{"compound": "γ-CuI", "experiment": "volume = 29.08 Å³/atom (diffraction)", "method": "r2SCAN", "cell volume per atom [Å³/atom]": 27.3}
{"compound": "NaHgPO₄", "space_group": "Cmcm", "method": "r2SCAN", "cell volume per atom [Å³/atom]": 12.7}
{"compound": "NaAgPb₅", "space_group": "P4/mmm", "method": "r2SCAN+rVV10", "cell volume per atom [Å³/atom]": 28.3}
{"compound": "CaZn2", "space_group": "Imma", "method": "r2SCAN", "cell volume per atom [Å³/atom]": 20.6}
{"compound": "Na3CaW4O7N5", "space_group": "P1", "method": "r2SCAN+rVV10", "cell volume per atom [Å³/atom]": 11.6}
{"compound": "ordered Cd₀.₅Zn₀.₅GeO₃", "space_group": "R3̄", "method": "HSE06", "cell volume per atom [Å³/atom]": 10.6}
{"compound": "K₂Au₅P₂", "space_group": "R3̄m", "method": "r2SCAN", "cell volume per atom [Å³/atom]": 26.4}
{"compound": "Li₂MnWO₆", "space_group": "R3", "method": "r2SCAN", "cell volume per atom [Å³/atom]": 10.1}